DFT results

When ordered Sr0.5Ca0.5Te2 (P4/nbm, no. 125) (+0.8% uniaxial deformation along [110]) is calculated with HSE06 hybrid DFT, the unit-cell edge length a is 6.970 angstrom, the unit-cell edge length c is 8.220 angstrom, the theoretical density is 5.307 g/cm3, the average distance from each atom to its closest neighbor is 2.976 angstrom, the shortest center-to-vertex distance in the Ca coordination polyhedron is 3.323 angstrom and the distance from Ca to its farthest first-shell neighbor is 3.334 angstrom.
We ran r2SCAN meta-GGA on TaTi3C2Si2 (Pmm2) and found that its unit-cell edge length a is 3.031 angstrom, its lattice parameter b is 5.696 angstrom, its unit-cell edge length c is 6.412 angstrom, its theoretical density is 6.071 g/cm3 and its average distance from each atom to its closest neighbor is 2.286 angstrom.
We ran HSE06 hybrid DFT on CuAgGa4As2Te4 (C222, no. 21) and found that its unit-cell edge length a is 5.924 angstrom, its lattice parameter b is 18.43 angstrom, its unit-cell edge length c is 5.923 angstrom, its theoretical density is 5.705 g/cm3, its average distance from each atom to its closest neighbor is 2.556 angstrom and its shortest center-to-vertex distance in the Ga coordination polyhedron is 2.494 angstrom.
We ran r2SCAN meta-GGA on Rh2Pt4In7Sn (Pm, no. 6) and found that its unit-cell edge length a is 7.222 angstrom, its lattice parameter b is 4.181 angstrom, its unit-cell edge length c is 9.955 angstrom, its theoretical density is 10.86 g/cm3, its average distance from each atom to its closest neighbor is 2.695 angstrom and its lattice parameter β (conventional cell) is 104.0 °.
When YWAs3 (P2_1/m, no. 11) (biaxially strained by -1% in the (001) plane) is calculated with r2SCAN meta-GGA, the unit-cell edge length a is 7.290 angstrom, the lattice parameter b is 4.235 angstrom, the unit-cell edge length c is 10.10 angstrom, the theoretical density is 5.551 g/cm3, the average distance from each atom to its closest neighbor is 2.492 angstrom and the shortest center-to-vertex distance in the W coordination polyhedron is 2.358 angstrom.
When rocksaline MgWN2 is calculated with HSE06 hybrid DFT, the unit-cell edge length a is 2.900 angstrom, the unit-cell edge length c is 10.54 angstrom, the theoretical density is 10.22 g/cm3, the average distance from each atom to its closest neighbor is 2.122 angstrom, the shortest center-to-vertex distance in the Mg coordination polyhedron is 2.148 angstrom and the distance from Mg to its farthest first-shell neighbor is 2.148 angstrom. In the lab, it shows a = 2.911, c = 10.586 Å (laboratory powder XRD).
When Cs2TiF2Br2Cl2 (Fmmm, no. 69) is calculated with HSE06 hybrid DFT (remark: doubtful: two programs disagree under PBEsol), the unit-cell edge length a is 10.30 angstrom and the unit-cell edge length c is 10.83 angstrom.
We ran HSE06 hybrid DFT on InBiV2O8 (I-4, no. 82) and found that its unit-cell edge length a is 5.002 angstrom, its unit-cell edge length c is 11.32 angstrom, its theoretical density is 6.494 g/cm3 and its average distance from each atom to its closest neighbor is 1.819 angstrom.
When In5N3P2 (R3m) is calculated with r2SCAN meta-GGA, the unit-cell edge length a is 3.770 angstrom, the unit-cell edge length c is 47.02 angstrom, the theoretical density is 5.837 g/cm3 and the average distance from each atom to its closest neighbor is 2.262 angstrom.
We ran r2SCAN meta-GGA on Nb2TaMo6 (C2/m, no. 12) (-4.5% uniaxial deformation along [100]) and found that its unit-cell edge length a is 12.57 angstrom, its lattice parameter b is 4.560 angstrom, its unit-cell edge length c is 5.388 angstrom, its theoretical density is 10.78 g/cm3, its average distance from each atom to its closest neighbor is 2.635 angstrom and its shortest center-to-vertex distance in the Mo coordination polyhedron is 2.631 angstrom.
When BaCu2O2 (I4_1/amd, no. 141) (+3% uniaxial deformation along [001]) is calculated with HSE06 hybrid DFT, the unit-cell edge length a is 5.674 angstrom, the unit-cell edge length c is 10.37 angstrom, the theoretical density is 5.900 g/cm3, the average distance from each atom to its closest neighbor is 2.019 angstrom, the shortest center-to-vertex distance in the Cu coordination polyhedron is 1.848 angstrom and the distance from Cu to its farthest first-shell neighbor is 1.848 angstrom. As measured, unstrained BaCu2O2 (I41/amd) has a = 5.722, c = 10.064 Å (diffraction).
When V11Co (Immm, no. 71) (+2.4% uniaxial deformation along [001]) is calculated with r2SCAN meta-GGA, the unit-cell edge length a is 4.168 angstrom, the lattice parameter b is 5.904 angstrom, the unit-cell edge length c is 12.60 angstrom, the theoretical density is 6.632 g/cm3, the average distance from each atom to its closest neighbor is 2.550 angstrom and the shortest center-to-vertex distance in the V coordination polyhedron is 2.547 angstrom.
We ran DFT (PBEsol) on PuMn2 (Fd-3m) and found that its unit-cell edge length a is 6.760 angstrom, its theoretical density is 15.22 g/cm3 and its average distance from each atom to its closest neighbor is 2.527 angstrom. In the lab, PuMn2 (Cu2Mg type, Fd-3m) shows a density of 11.95 g/cm³ (X-ray).
We ran r2SCAN meta-GGA on In3P2As (I-4m2, no. 119) and found that its unit-cell edge length a is 4.226 angstrom, its unit-cell edge length c is 17.90 angstrom, its theoretical density is 5.000 g/cm3 and its average distance from each atom to its closest neighbor is 2.577 angstrom.
When Cu2O (Imma, no. 74) (biaxially strained by +0.5% in the (010) plane) is calculated with r2SCAN meta-GGA, the unit-cell edge length a is 6.652 angstrom, the lattice parameter b is 7.467 angstrom, the unit-cell edge length c is 3.167 angstrom, the theoretical density is 6.041 g/cm3, the average distance from each atom to its closest neighbor is 1.862 angstrom and the shortest center-to-vertex distance in the O coordination polyhedron is 1.859 angstrom. Measurements on unstrained Cu2O (Pn-3m) find a density of 6 g/cm³ (293 to 298 K).
When ordered Zr0.5Ti0.5O2 (I-4m2, no. 119) is calculated with HSE06 hybrid DFT, the unit-cell edge length a is 3.882 angstrom, the unit-cell edge length c is 10.17 angstrom, the theoretical density is 4.402 g/cm3 and the average distance from each atom to its closest neighbor is 1.977 angstrom. Experimentally, Zr0.5Ti0.5O2 (orthorhombic, Pbcn) has a density of 5.15 g/cm³ (theoretical density from unit cell).